compound, space group, method, result, experiment
NbO2, P-1, DFT-r2SCAN, average phonon wavenumber 365 1/cm; equivalent Debye temperature for the first phonon frequency moment 700 K; maximum phonon gap 16 1/cm; ZPVE 67.9 meV per atom; specific heat at constant volume at 298 K 0.455 kJ/(kg K), "NbO2 (I41/a): Debye temperature = 597 K (from elastic constants, from low-temperature ultrasonic elastic constants)"
CoTb7I12, R-3, r²SCAN+rVV10, centroid of the Tb-projected phonon DOS 102 1/cm; centroid of the Co-projected phonon DOS 239 1/cm; centroid of the I-projected phonon DOS 78 1/cm, -
cubic perovskite BaNbO3, Pm-3m, DFT-r2SCAN, average phonon wavenumber 308 1/cm; equivalent Debye temperature for the first phonon frequency moment 591 K; maximum phonon gap 14 1/cm; ZPVE 57.3 meV per atom; specific heat at constant volume at 298 K 0.364 kJ/(kg K), -
B2 AlRu, -, DFT-r2SCAN, centroid of the Ru-projected phonon DOS 176 1/cm; centroid of the Al-projected phonon DOS 302 1/cm, -